In(TeO3)Cl (P21/c): theory against experiment

Volume: calculated: HSE06+D3 16.05 Å³/atom; r²SCAN+rVV10 16.36 Å³/atom | lab: 16.45 Å³/atom (293 K, diffraction)